DFT results

| Crystal | Symmetry | System | Theory | Computed bandgap energy [eV] | experiment |
|---|---|---|---|---|---|
| ScBi2SbTe6 | Cm, monoclinic | 2D slab, layer number N = 1 | WC | 1.1 | - |
| Cs2O | R-3m | (11-20) surface, 8.5 Å film | DFT-HSE06 | 1.4 | bulk Cs2O (R-3m): band gap = 2.0 eV (approximate) |
| ordered InP0.2As0.8 | R3m, rhombohedral | (11-20) surface plane, 6.4 Å thick film | DFT-PBE | 0.5 | - |
| SnGeSi | P3m1, trigonal | (11-20) surface plane, hydrogen-terminated film, 4.2 Å thick | vdW-DF-cx | 2.0 | - |
| Au5CuSn6 | P-3m1 | (10-10) surface, 7.6 Å film | DFT-PBE | 0.0 | - |
| rutile TiO2 | P42/mnm | (100) surface, 9.2 Å film | DFT (LDA) | 2.3 | bulk TiO2 (rutile, P42/mnm): band gap = 3.05 eV |
| indium gallium phosphide InGa2P3 | Imm2, orthorhombic | - | revPBE | 1.4 | - |
| potassium rubidium tin oxide KRbSn2O3 | R-3m, rhombohedral | - | HSE06@PBE | 1.9 | - |